Simulation summary

HfGeO4 (hafnium germanate) in I-4m2, No. 119, in the unit cell of TiGeO4; GW (G₀W₀@PBE); calculated band gap Eg: 6.13 eV
Ba5Sr3Ca2Zn2 in I4mm, I4mm order with 29% unlike pairs; HSE06 hybrid DFT; calculated band gap Eg: 0.00 eV
Y3Sc3C2 in C2; HSE06 hybrid DFT; calculated band gap Eg: 0.00 eV
WB4 (tungsten tetraboride) in Immm, No. 71, +2.25% shear deformation between [100] and [010]; HSE06 hybrid DFT; calculated band gap Eg: 0.00 eV
TiO2 (titanium(IV) oxide) in P6222, No. 180, P3221 before optimization; GFN1-xTB (tight binding); calculated band gap Eg: 3.13 eV [expt.: TiO2 (anatase, I41/amd): band gap 3.25 eV]
ordered Hg0.75Zn0.25Te in Pc, No. 7; DFT (PBEsol); calculated band gap Eg: 0.00 eV
K2Au2HfTe4 in C222, No. 21; r²SCANh; calculated band gap Eg: 1.27 eV
TiNbCu4Al2 in P4/mmm, No. 123, under biaxial strain of +2% in the (001) plane, other dimensions fixed; r2SCAN meta-GGA; calculated band gap Eg: 0.00 eV
C8H9NSe in P-1, No. 2, under biaxial strain of +1.5% in the (001) plane, other dimensions fixed; HSEsol; calculated band gap Eg: 2.88 eV
ZnV2O6 (zinc metavanadate) in Amm2, No. 38; B3PW91; calculated band gap Eg: 3.61 eV [expt.: ZnV2O6 (C2/m): band gap 2.09 eV (powder, diffuse reflectance)]
C6H4N2O4 in P21/c, No. 14, at 1.5 GPa; rVV10; calculated band gap Eg: 2.13 eV
IrMn in P4/mmm, No. 123, +1.2% shear deformation between [110] and [001]; HSE06 hybrid DFT; calculated band gap Eg: 0.00 eV
Ga3B4As4Sb3 in R3m; SG4; calculated band gap Eg: 0.00 eV
BAl2P2As in P3m1, No. 156; HSE12s; calculated band gap Eg: 1.66 eV
AuNCO in Cmcm, No. 63, at 8 GPa; DFT-LDA; calculated band gap Eg: 0.97 eV
Ti2TaVN2 in P4mm, No. 99, -1.5% equibiaxial strain in (100); MS1; calculated band gap Eg: 0.00 eV